DFT results

With GGA-PBEsol, we obtain for Mo5NiGe2 (I4/mcm, no. 140) a calculated bandgap of 0.00 eV.
Calculations on rosiaite-type strontium metaantimonate with HSE06 yield a calculated bandgap of 4.83 eV. Experimentally, SrSb2O6 (P-31m) has a band gap of 5.0 eV (powder, optical).
With HSE06, we obtain for KYO2 (P63/mmc, no. 194) a calculated bandgap of 5.71 eV.
Calculations on CaPtH6 (F-43m) with r²SCAN yield a calculated bandgap of 3.64 eV.
Calculations on TaSbO4 (C2/c, no. 15) with HSE06 yield a calculated bandgap of 3.65 eV. As measured, TaSbO4 (phase not stated) has a band gap of 3.7 eV (powder).
With HSE06, we obtain for LiGeS (P-3m1, no. 164) a calculated bandgap of 0.45 eV.
Calculations on Na3Sc7S12 (P2/m) with r²SCAN yield a calculated bandgap of 1.48 eV.
Calculations on Y2UO6 (P-3m1, no. 164) with r2SCAN+D4 yield a calculated bandgap of 1.92 eV.
With HSE06, we obtain for zinc silicate (I-42m, no. 121) a calculated bandgap of 4.57 eV. When Zn2SiO4 (willemite, R-3) is measured, the band gap is 5.4 eV.
Calculations on Al(N3)Cl2 (C2/m, no. 12) with r2SCAN+rVV10 yield a calculated bandgap of 4.18 eV.
With r²SCAN, we obtain for LiZnAl (Imma) a calculated bandgap of 0.00 eV.
With HSE06, we obtain for ordered Ba0.8Ca0.2O (I4, no. 79) a calculated bandgap of 3.60 eV.
With HSE06, we obtain for dolomite-type MgSn(BO3)2 a calculated bandgap of 5.92 eV.
Calculations on lithium hexafluorogermanate (P-31m, no. 162) with HSE06 yield a calculated bandgap of 8.98 eV.
Calculations on Ruddlesden–Popper Sr3Zr2O7 (Cmc21, no. 36) with HSE06 yield a calculated bandgap of 5.37 eV.
Calculations on lead metagermanate (P4mm, no. 99) with HSE06 yield a calculated bandgap of 1.34 eV. Measurements on PbGeO3 (phase not stated) find an optical gap of 3.94 eV (powder, nanostructure, flower-like microstructures of nanorods 100-300 nm wide, optical absorption edge).